Calculated properties

Compound  Symmetry  System  Theory  Result  lab value
BiMnTe3  C2/m  -  rev-vdW-DF2  formation energy -0.09 eV/atom  -
ZrSn3S8  -  freestanding sheet, biaxially strained in plane by -2.4%  DFT-LDA  harmonic mean of the directional hole effective masses 0.325 m_e  -
ordered Al0.5In0.5N  R-3m  -  DFT (PBEsol)  frequency of the lowest Γ-point optical mode (negative values denote imaginary frequencies) 184.3 cm-1; average high-frequency dielectric constant 7.349  -
antifluorite Li2Te  Fm-3m  +2.25% strain along [001], no Poisson relaxation  PBEsol+D3(BJ)  strain-induced change in total energy 1.513 meV atom⁻¹; axial stress under uniaxial loading (tensile positive) 1.030 GPa  -
cubic GaP  -  -  SevenNet-0 (machine-learned potential)  Vickers hardness (empirical model) 4.149 GPa; longitudinal wave velocity of the polycrystalline aggregate 5.188 km s⁻¹; transverse wave speed cT in a polycrystalline solid 2.620 km s⁻¹; θD^el 317.5 K  Knoop hardness = 8.34 GPa, longitudinal speed of sound = 6.3 km/s, transverse speed of sound = 3.75 km/s, Debye temperature = 445 K (cubic, 300 K)
BaSrIn2O5  Cc  +1.5% uniaxial strain along [100], other dimensions held  SevenNet-0 (machine-learned potential)  strain-induced change in total energy 1.570 meV atom⁻¹; axial stress under uniaxial loading (tensile positive) 1.952 GPa  -
PtCu2Al3  Fmm2  at 3 GPa  PET-OMat-S (machine-learned potential)  atomic volume 14.1 A^3/atom  -
Cu3PAs  P-6m2  -  PBE+D3  electronic DOS in a window of about ±0.2 eV centered on the Fermi energy 0.771 states/eV per atom  -